Simulation summary

[our DFT code (r²SCAN)] silicon containing 10^17.3 Ga atoms/cm³ and 10^16 P atoms/cm³, heat-treated at 600 °C following growth in a 10^−4 bar hydrogen ambient at 1100 °C (remark: in holes, at the solubility limit): log10 doping limit (cm⁻³) = 20.39
[r²SCAN+rVV10] TlYTe2 (space group P-3m1): E_f = -1.2 eV per atom
[r²SCAN+rVV10] LuHSe (space group P-6m2), (10-11) slab, another cut (remark: may be polar): E_surf = 1.8 J/m2
[HSE06 hybrid DFT] FeLaNaH6 (space group F-43m): calculated smallest valence-to-conduction band separation at the same k-point = 3.90 eV
[band alignment in G0W0 (on r²SCAN's bands)] barium metavanadate (space group P-31m), (10-11) slab: ionisation potential of the most stable crystal face from one-shot GW = 7.62 eV, E_vac − E_CBM (G_0W_0) = 4.75 eV
[r2SCAN meta-GGA] lithium tellurate (space group C2/c): D_calc = 4.59 g/cm³, cohesive energy = 4.07 eV per atom; vs experiment: Li2TeO4 (tetragonal, distorted inverse spinel, P4122): density 4.48 g/cm³ (measured density)
[PET-MAD corrected by r²SCAN, by classical dynamics] magnesium aluminium oxide spinel (remark: an upper limit): log₁₀ Dtr of O (or upper bound) at 1200 K for a vacancy fraction of 2% on its sublattice (classical MD, DFT-corrected potential) = -8.00 cm²/s, log O-ion conductivity (or upper bound) at 1200 K with 2% O vacancies = -2.27 log₁₀ of S/cm
[r²SCAN+rVV10] chalcopyrite cadmium germanium diphosphide (space group I-42d): volume per atom = 22 Å3/atom; vs experiment: volume 22.15 Å³/atom (diffraction)
[DFT (PBEsol)] In2PAs on −1%-strained Al3GaSb4 (cation first): absolute strain in the barrier layer = 1.71 %
[our DFT code (PBEsol with a tuned U)] h⁺ in HfSiO4 (zircon structure) at −2.5% and +2% strain: carrier self-trapping energy (Est) = 0.253 eV, hopping activation energy Ea = 0.385 eV, optical trap depth = 1.84 eV
[VASP (PBEsol)] Y-segregated Σ5(310) GB in Cu: GB energy = -0.662 J/m2, solute segregation energy ΔE_seg = -2.13 eV per solute, segregation energy of the least favorably bound solute = -2.13 eV, excess free volume per unit boundary area = 1.35 Å
[HSE06 hybrid DFT] WIn6O12 (space group R-3): calculated smallest valence-to-conduction band separation at the same k-point = 3.72 eV
[HSE06 hybrid DFT] ZnCs2O2 (space group Ibam): calculated smallest valence-to-conduction band separation at the same k-point = 3.46 eV
[r²SCAN+rVV10] Cd3MgTe4 (space group P-43m): D_calc = 5.28 g/cm³, E_hull (compound itself excluded from the hull) = 86 meV atom⁻¹, cohesive energy = 2.54 eV per atom
[r²SCAN+rVV10] BaSrPdAg (space group F-43m), (110) surface: WF = 2.2 eV
[an estimate of Eu²⁺'s light (r²SCAN+U ΔSCF and a learned potential's force constants, scaled to measurement)] CsBaI3 (space group Cmcm): estimated energy of the Eu(II) 5d → 4f emission transition = 2.76 eV
[r²SCAN+U] iron orthovanadate (space group Cmcm): magnetic moment per atom = 0.0 μB per atom
[r2SCAN meta-GGA] Rb2Cu9S6 (space group Pm): D_calc = 4.90 g/cm³, E_hull (compound itself excluded from the hull) = 23 meV atom⁻¹, cohesive energy = 3.68 eV per atom, density of states at the Fermi energy = 0.20 per eV per atom
[r²SCAN+rVV10] niobium dioxide bromide (space group Ama2): D_calc = 4.40 g/cm³, E_hull (compound itself excluded from the hull) = 35 meV atom⁻¹, cohesive energy = 5.83 eV per atom
[r2SCAN meta-GGA] CaRh2B2 (space group Fddd), (111) surface: E_surf = 1.4 J/m2
[DFT (PBE)] surface of NC–Si–Si–CN dimers strained by +1%: strain and steric energy penalty = 0.48 eV per dimer, ionization potential = 8.47 eV
[VASP (PBEsol with hybrid band edges)] SnSe:Tl ([Tl] = 10^18.8 cm⁻³, growth temperature 400 °C, anion share 1): log10 p (cm^-3) = 18.88, acceptor ionization energy = 0.00128 eV, log₁₀ of the charge carried by compensating defects in e per cm³ = 12.86, dopant supersaturation = -0.434 eV
[r2SCAN meta-GGA] W2AlLiO8 (space group C2/c): E_hull (compound itself excluded from the hull) = -17 meV atom⁻¹
[r²SCAN+rVV10] boron thiophosphate (space group I222): E_f = -0.4 eV per atom